r2SCAN+D4 predicts that HfSeTa (space group P4/nmm) has an average volume per atom of 20.2 Å3/atom.
DD-r2SCANH with spin-orbit coupling gives příbramite (CuSbSe2) (space group Pnma) a calculated band-gap energy of 1.01 eV. As measured, CuSbSe2 (Pnma) has a band gap of 1.09 eV (approximate value).
DFT (r2SCAN) predicts that Pt3Y4Zn (space group Pmm2) has an incompressibility of 96 GPa.
hybrid DFT (HSE06) gives Cu2GeSe3 (space group Cc) an E_f of -0.35 eV per atom. When it is measured, the formation enthalpy is -173.9 kJ/mol (powder, 298 K, EMF with a solid Cu+ electrolyte).
an optimally tuned hybrid (PBE-based, with a spin-orbit correction) gives Al2AsBi (space group I-42d) a calculated E_g,dir − E_g,fund (OT hybrid functional) of 0.00 eV.
r2SCAN, without spin-orbit coupling, averaged at 300 K, over all directions gives BaGe4O9 (space group P321) a mean hole effective mass m_h* of 4.84 m_0.
DFT (r2SCAN) predicts that the CSnTa3(130) surface (space group Cmcm) has a molecular NH3 adsorption energy (DFT, r2SCAN) of -1.14 eV.
DFT (r2SCAN) predicts that the O12P2SScTa(001) surface (space group Cc) has a surface energy γ of 1.23 J/m^2.
r2SCAN+rVV10 gives K2SrNb2O7 (space group I4/mmm) an average volume per atom of 14.2 Å3/atom.
DFT (r2SCAN) predicts that AsFeTa (space group Pnma) has an incompressibility of 160 GPa.
hybrid DFT (HSE06) gives C2HfN4 (space group Pbcn) a calculated band-gap energy of 3.79 eV.
r2SCAN+rVV10 predicts that the (100) surface of CaTe (space group Pm-3m) has an ionisation energy of 5.84 eV.
r2SCAN+rVV10 predicts that BaAg2Mn(AsO4)2 (space group P-3) has an average volume per atom of 13.7 Å3/atom.
DFT (r2SCAN) gives the GeLiZn(0001) surface (space group P-6m2) a surface energy γ of 0.48 J/m^2.
DFT (r2SCAN) predicts that Ca3Ga2N4 (space group I41/acd) has an E_f of -0.91 eV per atom.
r2SCAN+U predicts that the (100) surface of MgNi3O4 (space group Pm-3m) (on: cation) has a cation-site H2O adsorption energy of -0.63 eV, a cation-site NH3 adsorption energy of -0.74 eV and an adsorption energy difference (H2O minus NH3) at a metal or metalloid cation site of 0.11 eV.
hybrid DFT (HSE06) gives BiO9Ta3 (space group Pnma) a calculated minimum vertical gap between the valence and conduction bands of 4.14 eV.
DFT (r2SCAN) gives the NbRhSi(210) surface (space group Pnma) an electron work function of 4.63 eV.
DFT (r2SCAN) gives the Ne interstitial in C2SiTa3 (space group P63/mmc) a relaxation volume of one Ne interstitial of 11.2 Å³ and a net spin moment change of the simulation cell after inserting one neon atom of 0.00 μ_B.
DFT (r2SCAN) predicts that the PdRuZr4(310) surface (space group I422) has a surface energy γ of 1.72 J/m^2.
DFT (r2SCAN) predicts that SrMoO3 (space group Pnma) has a theoretical density of 6.09 g/cm³, a formation energy with respect to competing phases of -9 meV per atom, a cohesive energy of 5.83 eV per atom and an electronic DOS g(E_F) of 0.30 per eV per atom. Experiment gives SrMoO3 (perovskite, Pm-3m) a density of 6.12 g/cm³ (from unit-cell volume).
DFT (r2SCAN) gives La2ZnBi4 (space group P-4m2) a shear modulus of 30 GPa and an elastic modulus of 75 GPa.
DFT (r2SCAN) predicts that Cu3Nb2O8 (space group P-1) has a calculated band-gap energy of 1.08 eV. Experiment gives Cu3Nb2O8 (P-1) a band gap of 2.5 eV (film, 145 nm, 295 K, UV-vis absorption edge).
DFT (r2SCAN) gives La2RhSi3 (space group P6/mmm) a surface energy of the most stable facet and termination of 0.99 J/m^2.